AlPtSc (Pnma) | r2SCAN, quasi-harmonic to first order | average linear CTE at 300 K (r2SCAN): 9.6 ppm/°C | r2SCAN average linear TEC in the range 300–1000 K: 10.3 ppm/°C | Grüneisen γ (300 K, r²SCAN): 1.71 | isochoric temperature derivative of pressure at 300 K from r2SCAN: 3.78 MPa/K | coefficient of thermal expansion αa in the a direction at 300 K calculated with r2SCAN: 16.8 ppm/°C | linear thermal expansion coefficient along the b axis at 300 K (r2SCAN): 2.1 ppm/°C
MgZr3O (Cmcm) | r2SCAN, quasi-harmonic to first order | average linear CTE at 300 K (r2SCAN): 8.2 ppm/°C | r2SCAN average linear TEC in the range 300–1000 K: 9.0 ppm/°C | Grüneisen γ (300 K, r²SCAN): 1.26 | isochoric temperature derivative of pressure at 300 K from r2SCAN: 2.56 MPa/K
SbSeY2 (Pmmn) | r2SCAN+rVV10, quasi-harmonic to first order | average linear CTE at 300 K (r2SCAN): 11.5 ppm/°C | r2SCAN average linear TEC in the range 300–1000 K: 11.9 ppm/°C | Grüneisen γ (300 K, r²SCAN): 1.66 | isochoric temperature derivative of pressure at 300 K from r2SCAN: 2.50 MPa/K
Sc3Se4 (C2/m) | r2SCAN, quasi-harmonic to first order | average linear CTE at 300 K (r2SCAN): 12.9 ppm/°C | r2SCAN average linear TEC in the range 300–1000 K: 13.7 ppm/°C | Grüneisen γ (300 K, r²SCAN): 1.28 | isochoric temperature derivative of pressure at 300 K from r2SCAN: 2.19 MPa/K
Ca3La3Pt4 (R-3) | r2SCAN+rVV10, quasi-harmonic to first order | average linear CTE at 300 K (r2SCAN): 12.1 ppm/°C | r2SCAN average linear TEC in the range 300–1000 K: 12.4 ppm/°C | Grüneisen γ (300 K, r²SCAN): 1.37 | isochoric temperature derivative of pressure at 300 K from r2SCAN: 2.15 MPa/K
Ag2CdGeTe4 (I-4) | r2SCAN+rVV10, quasi-harmonic to first order | average linear CTE at 300 K (r2SCAN): 5.4 ppm/°C | r2SCAN average linear TEC in the range 300–1000 K: 5.7 ppm/°C | Grüneisen γ (300 K, r²SCAN): 0.58 | isochoric temperature derivative of pressure at 300 K from r2SCAN: 0.73 MPa/K
tetragonal BMo | r2SCAN, quasi-harmonic to first order | average linear CTE at 300 K (r2SCAN): 5.5 ppm/°C | r2SCAN average linear TEC in the range 300–1000 K: 6.7 ppm/°C | Grüneisen γ (300 K, r²SCAN): 1.75 | isochoric temperature derivative of pressure at 300 K from r2SCAN: 5.24 MPa/K
Ga2ZnZr (P4/mmm) | r2SCAN, quasi-harmonic to first order | average linear CTE at 300 K (r2SCAN): 12.8 ppm/°C | r2SCAN average linear TEC in the range 300–1000 K: 13.3 ppm/°C | Grüneisen γ (300 K, r²SCAN): 1.75 | isochoric temperature derivative of pressure at 300 K from r2SCAN: 4.19 MPa/K
NTi2Zr (Cmmm) | r2SCAN, quasi-harmonic to first order | average linear CTE at 300 K (r2SCAN): 5.9 ppm/°C | r2SCAN average linear TEC in the range 300–1000 K: 6.8 ppm/°C | Grüneisen γ (300 K, r²SCAN): 1.13 | isochoric temperature derivative of pressure at 300 K from r2SCAN: 2.57 MPa/K
WC-type HfS | r2SCAN, quasi-harmonic to first order | average linear CTE at 300 K (r2SCAN): 6.9 ppm/°C | r2SCAN average linear TEC in the range 300–1000 K: 7.5 ppm/°C | Grüneisen γ (300 K, r²SCAN): 1.52 | isochoric temperature derivative of pressure at 300 K from r2SCAN: 3.27 MPa/K
HgZnTe2 (P-4m2) | r2SCAN+rVV10, quasi-harmonic to first order | average linear CTE at 300 K (r2SCAN): 7.2 ppm/°C | r2SCAN average linear TEC in the range 300–1000 K: 7.5 ppm/°C | Grüneisen γ (300 K, r²SCAN): 0.79 | isochoric temperature derivative of pressure at 300 K from r2SCAN: 1.01 MPa/K
CrMn2O4 (C2/c) | r2SCAN, quasi-harmonic to first order | average linear CTE at 300 K (r2SCAN): 4.9 ppm/°C | r2SCAN average linear TEC in the range 300–1000 K: 6.3 ppm/°C | Grüneisen γ (300 K, r²SCAN): 0.86 | isochoric temperature derivative of pressure at 300 K from r2SCAN: 2.50 MPa/K
TaW3 (Immm) | r2SCAN, quasi-harmonic to first order | average linear CTE at 300 K (r2SCAN): 4.6 ppm/°C | r2SCAN average linear TEC in the range 300–1000 K: 4.8 ppm/°C | Grüneisen γ (300 K, r²SCAN): 1.64 | isochoric temperature derivative of pressure at 300 K from r2SCAN: 3.99 MPa/K
In2O6Te (P321) | r2SCAN, quasi-harmonic to first order | average linear CTE at 300 K (r2SCAN): 4.9 ppm/°C | r2SCAN average linear TEC in the range 300–1000 K: 6.3 ppm/°C | Grüneisen γ (300 K, r²SCAN): 0.95 | isochoric temperature derivative of pressure at 300 K from r2SCAN: 2.38 MPa/K
AlNZr3 (Cmcm) | r2SCAN, quasi-harmonic to first order | average linear CTE at 300 K (r2SCAN): 6.6 ppm/°C | r2SCAN average linear TEC in the range 300–1000 K: 7.2 ppm/°C | Grüneisen γ (300 K, r²SCAN): 1.34 | isochoric temperature derivative of pressure at 300 K from r2SCAN: 2.79 MPa/K
CrSi2-type Ge2Nb | r2SCAN, quasi-harmonic to first order | average linear CTE at 300 K (r2SCAN): 9.6 ppm/°C | r2SCAN average linear TEC in the range 300–1000 K: 10.0 ppm/°C | Grüneisen γ (300 K, r²SCAN): 1.78 | isochoric temperature derivative of pressure at 300 K from r2SCAN: 4.32 MPa/K
Nb3Sb (Pm-3n) | r2SCAN, quasi-harmonic to first order | average linear CTE at 300 K (r2SCAN): 7.0 ppm/°C | r2SCAN average linear TEC in the range 300–1000 K: 7.4 ppm/°C | Grüneisen γ (300 K, r²SCAN): 1.75 | isochoric temperature derivative of pressure at 300 K from r2SCAN: 3.76 MPa/K
SrBi2O6 (P-31m) | r2SCAN, quasi-harmonic to first order | average linear CTE at 300 K (r2SCAN): 6.7 ppm/°C | r2SCAN average linear TEC in the range 300–1000 K: 7.9 ppm/°C | Grüneisen γ (300 K, r²SCAN): 0.70 | isochoric temperature derivative of pressure at 300 K from r2SCAN: 1.44 MPa/K
ferroelectric LiNbO3 | r2SCAN, quasi-harmonic to first order | average linear CTE at 300 K (r2SCAN): 13.0 ppm/°C | r2SCAN average linear TEC in the range 300–1000 K: 15.0 ppm/°C | Grüneisen γ (300 K, r²SCAN): 1.46 | isochoric temperature derivative of pressure at 300 K from r2SCAN: 4.31 MPa/K | coefficient of thermal expansion αa in the a direction at 300 K calculated with r2SCAN: 16.5 ppm/°C | linear thermal expansion coefficient along the b axis at 300 K (r2SCAN): 16.5 ppm/°C; vs observed: linear thermal expansion coefficient = 11.1 10⁻⁶/K (polycrystal, 293 K), linear thermal expansion coefficient = 15 10⁻⁶/K (trigonal, in the basal plane, 298 K)
NSn3Zr5 (P6_3/mcm) | r2SCAN, quasi-harmonic to first order | average linear CTE at 300 K (r2SCAN): 9.5 ppm/°C | r2SCAN average linear TEC in the range 300–1000 K: 10.1 ppm/°C | Grüneisen γ (300 K, r²SCAN): 1.82 | isochoric temperature derivative of pressure at 300 K from r2SCAN: 3.56 MPa/K
Sc3MgRu2 (P4/mmm) | r2SCAN, quasi-harmonic to first order | average linear CTE at 300 K (r2SCAN): 9.6 ppm/°C | r2SCAN average linear TEC in the range 300–1000 K: 10.1 ppm/°C | Grüneisen γ (300 K, r²SCAN): 1.08 | isochoric temperature derivative of pressure at 300 K from r2SCAN: 2.24 MPa/K
Sr2MgAg2 (C2/c) | r2SCAN, quasi-harmonic to first order | average linear CTE at 300 K (r2SCAN): 20.3 ppm/°C | Grüneisen γ (300 K, r²SCAN): 1.42 | isochoric temperature derivative of pressure at 300 K from r2SCAN: 1.98 MPa/K
Zn2TiO4 (P4322) | r2SCAN, quasi-harmonic to first order | average linear CTE at 300 K (r2SCAN): 8.5 ppm/°C | r2SCAN average linear TEC in the range 300–1000 K: 10.0 ppm/°C | Grüneisen γ (300 K, r²SCAN): 1.49 | isochoric temperature derivative of pressure at 300 K from r2SCAN: 4.47 MPa/K; vs observed: Zn2TiO4 (alloy, Fd-3m): linear thermal expansion coefficient = 11.7 10⁻⁶/K (293 to 1298 K, high-temperature powder XRD)
C2TiV2 (Immm) | r2SCAN, quasi-harmonic to first order | average linear CTE at 300 K (r2SCAN): 4.9 ppm/°C | r2SCAN average linear TEC in the range 300–1000 K: 6.4 ppm/°C | Grüneisen γ (300 K, r²SCAN): 1.12 | isochoric temperature derivative of pressure at 300 K from r2SCAN: 2.98 MPa/K
Ga12MgY4 (Im-3m) | r2SCAN+rVV10, quasi-harmonic to first order | average linear CTE at 300 K (r2SCAN): 15.5 ppm/°C | r2SCAN average linear TEC in the range 300–1000 K: 16.1 ppm/°C | Grüneisen γ (300 K, r²SCAN): 1.69 | isochoric temperature derivative of pressure at 300 K from r2SCAN: 3.52 MPa/K
OSb3Zr5 (P6_3/mcm) | r2SCAN, quasi-harmonic to first order | average linear CTE at 300 K (r2SCAN): 11.5 ppm/°C | r2SCAN average linear TEC in the range 300–1000 K: 12.0 ppm/°C | Grüneisen γ (300 K, r²SCAN): 2.22 | isochoric temperature derivative of pressure at 300 K from r2SCAN: 4.48 MPa/K
CoMn (Pm-3m) | r2SCAN, quasi-harmonic to first order | average linear CTE at 300 K (r2SCAN): 9.0 ppm/°C | r2SCAN average linear TEC in the range 300–1000 K: 9.9 ppm/°C | Grüneisen γ (300 K, r²SCAN): 1.62 | isochoric temperature derivative of pressure at 300 K from r2SCAN: 5.34 MPa/K
N6Zr5 (C2/m) | r2SCAN, quasi-harmonic to first order | average linear CTE at 300 K (r2SCAN): 7.9 ppm/°C | r2SCAN average linear TEC in the range 300–1000 K: 9.1 ppm/°C | Grüneisen γ (300 K, r²SCAN): 2.00 | isochoric temperature derivative of pressure at 300 K from r2SCAN: 5.05 MPa/K
LiN5Zr4 (I4/m) | r2SCAN, quasi-harmonic to first order | average linear CTE at 300 K (r2SCAN): 7.5 ppm/°C | r2SCAN average linear TEC in the range 300–1000 K: 8.8 ppm/°C | Grüneisen γ (300 K, r²SCAN): 1.80 | isochoric temperature derivative of pressure at 300 K from r2SCAN: 5.04 MPa/K
BiInTe2 (R-3m) | r2SCAN+rVV10, quasi-harmonic to first order | average linear CTE at 300 K (r2SCAN): 20.9 ppm/°C | Grüneisen γ (300 K, r²SCAN): 1.80 | isochoric temperature derivative of pressure at 300 K from r2SCAN: 2.24 MPa/K
ordered Hf0.5Zr0.5Ru (Fm-3m) | r2SCAN, quasi-harmonic to first order | average linear CTE at 300 K (r2SCAN): 6.2 ppm/°C | r2SCAN average linear TEC in the range 300–1000 K: 6.5 ppm/°C | Grüneisen γ (300 K, r²SCAN): 1.60 | isochoric temperature derivative of pressure at 300 K from r2SCAN: 3.68 MPa/K
TaBSe (R-3m) | r2SCAN+rVV10, quasi-harmonic to first order | average linear CTE at 300 K (r2SCAN): 6.5 ppm/°C | r2SCAN average linear TEC in the range 300–1000 K: 7.5 ppm/°C | Grüneisen γ (300 K, r²SCAN): 0.50 | isochoric temperature derivative of pressure at 300 K from r2SCAN: 1.10 MPa/K | coefficient of thermal expansion αa in the a direction at 300 K calculated with r2SCAN: 6.0 ppm/°C | linear thermal expansion coefficient along the b axis at 300 K (r2SCAN): 6.0 ppm/°C